First-principles data

PBE+D3(BJ) gives Sb2STe2 in No. 160 a bulk modulus of 42 GPa.
r2SCAN predicts that 211 MAX phase Zr2CAl has a bulk modulus of 131 GPa.
In experiments on YTe (Fm-3m), the bulk modulus is 67 GPa (powder, high-pressure energy-dispersive XRD). PET-OMAD-S (machine-learned potential) predicts that YTe in No. 187 has a bulk modulus of 64 GPa.
LDA gives B2NP in No. 187 (with the lattice vectors of B2NAs) a bulk modulus of 69 GPa.
PET-OMat-S (machine-learned potential) gives TaFe6Si6 in No. 191 (remark: not the ground state) a bulk modulus of 183 GPa.
In experiments on unstrained TaN (P-62m), the bulk modulus is 288 GPa (powder, synchrotron X-ray diffraction in a diamond anvil cell). PBE predicts that TaN in No. 187 (with the lattice vectors of VN) has a bulk modulus of 849 GPa.
LDA gives Ga2PAs in P3m1 a bulk modulus of 82 GPa.
PET-OMat-S (machine-learned potential) gives Mn3CoNi2P3 in No. 38 a bulk modulus of 161 GPa.
In experiments on CoSi (P213), the bulk modulus is 207 GPa. PBE gives CsCl-type CoSi in Pm-3m (remark: doubtful: the cell is unstable against strain in DFT) a bulk modulus of 205 GPa.
GFN1-xTB (tight binding) predicts that Ga4As3Sb in No. 38 has a bulk modulus of 56 GPa.
Measurements on NiSi (Pnma) find a bulk modulus of 165 GPa (powder, 300 K, synchrotron X-ray diffraction in a diamond anvil cell). PET-OMat-S (machine-learned potential) gives B2 NiSi in No. 221 a bulk modulus of 172 GPa.
EAM (force field) gives Pt2NiCu3 in No. 164 a bulk modulus of 156 GPa.
SevenNet-0 (machine-learned potential) predicts that CuAu-I ordered InGaAs2 in P-4m2 has a bulk modulus of 48 GPa.
PBEsol gives GaAl2B3N6 in No. 156 a bulk modulus of 251 GPa.
r2SCAN predicts that Mg2Cd2Se3Te in No. 156 has a bulk modulus of 47 GPa.
PET-OMat-S (machine-learned potential) predicts that TlInTi2S6 in No. 25 (remark: doubtful: it relaxed to a cell whose proportions differ from the given one's by over 8%) has a bulk modulus of 12 GPa.